monoclinic GeSi<sub>5</sub> in C2/m, under uniaxial strain of -1.5% in the [010] direction / DFT (PBE) / calculated smallest direct gap: 0.416 eV
tetragonal BaSnZr<sub>2</sub>O<sub>6</sub> in P4/mmm / PBE+U / calculated smallest direct gap: 3.118 eV
hexagonal TiSiC<sub>2</sub> in P6<sub>3</sub>mc / DFT-LDA / calculated smallest direct gap: 0.949 eV
orthorhombic Sr<sub>2</sub>LaNbO<sub>6</sub> in Pmm2, +3% equibiaxial strain in (001) / PBE0@PBE / calculated smallest direct gap: 4.787 eV
orthorhombic Ca<sub>3</sub>PbF<sub>8</sub> in Cmmm, -1.5% equibiaxial strain in (001) / HSE06@PBE / calculated smallest direct gap: 6.522 eV
tetragonal ordered Cd<sub>0.5</sub>Zn<sub>0.5</sub>S in P-4m2 / r2SCAN meta-GGA / calculated smallest direct gap: 1.919 eV
delafossite CuInO<sub>2</sub>, +0.75% equibiaxial strain in (0001) / r2SCAN meta-GGA / calculated smallest direct gap: 1.164 eV
Cd3TeO6 in P21/c, +2% biaxial strain in the (001) plane / HSE06@PBE / calculated smallest direct gap: 1.992 eV
tetragonal BaSr<sub>2</sub>Sn<sub>3</sub>O<sub>9</sub> in P4/mmm, -1.5% equibiaxial strain in (001) / HSE06@PBE / calculated smallest direct gap: 3.952 eV
Hf2ZrTiS8 in P2/m, +3.38% shear strain between [010] and [001] / vdW-DF-cx / calculated smallest direct gap: 0.275 eV
trigonal SnSi<sub>5</sub> in P3m1 / DFT (PBE) (remark: doubtful: the gap is so narrow that the bands may be crossed or inverted) / calculated smallest direct gap: 0.356 eV
trigonal SrCeO<sub>3</sub> in P3m1, -4.5% biaxial strain parallel to (0001), zero out-of-plane strain / HSE06 hybrid DFT / calculated smallest direct gap: 3.822 eV
orthorhombic Al<sub>2</sub>Ga<sub>2</sub>PSb<sub>3</sub> in Amm2 / HSE06@PBE / calculated smallest direct gap: 0.791 eV
GeBi3SbTe7 in P3m1 / rev-vdW-DF2 / calculated smallest direct gap: 0.363 eV
cotunnite (PbCl2) in Pnma, +0.8% uniaxial strain along [100] / DFT (PBE) / calculated smallest direct gap: 4.015 eV [measured: PbCl2 (Pnma): band gap = 4.86 eV (probably a direct gap, at an unstated temperature, from optical spectra, on microcrystals embedded in NaCl)]
trigonal MgCdSSe in P3m1, under uniaxial strain of +3.6% in the [11-20] direction / PBEsol+D3(BJ) / calculated smallest direct gap: 1.492 eV
orthorhombic Ba<sub>2</sub>TiSnO<sub>6</sub> in Amm2, under uniaxial strain of +1.6% in the [001] direction / HSEsol / calculated smallest direct gap: 4.133 eV
ZrSiC2 in P63mc, -2.25% uniaxial strain along [0001], other dimensions held / HSE06@PBE / calculated smallest direct gap: 1.683 eV
orthorhombic GaAl<sub>2</sub>P<sub>3</sub> in C222, -1% equibiaxial strain in (010) / PBE0@PBE / calculated smallest direct gap: 2.831 eV
rhombohedral LaNaO<sub>2</sub> in R-3m, under an applied pressure of 10 GPa / HSE06+D3(BJ) / calculated smallest direct gap: 3.828 eV
Bi<sub>5</sub>SbSeTe<sub>8</sub>, 2D sheet, under an in-plane biaxial strain of +1% / HSE06@PBE / calculated smallest direct gap: 1.348 eV
rhombohedral Ga<sub>3</sub>AlAsSb<sub>3</sub> in R3m, -1.5% equibiaxial strain in (0001) / DFT (PBEsol) / calculated smallest direct gap: 0.154 eV
trigonal Ge<sub>5</sub>Si in P-3m1, -1% equibiaxial strain in (0001) / r2SCANh / calculated smallest direct gap: 0.865 eV
zinc-blende AlSb, -0.8% equibiaxial strain in (001) / PBE0@PBE / calculated smallest direct gap: 2.919 eV [measured: unstrained AlSb (F-43m): smallest direct gap = 2.3 eV (300 K)]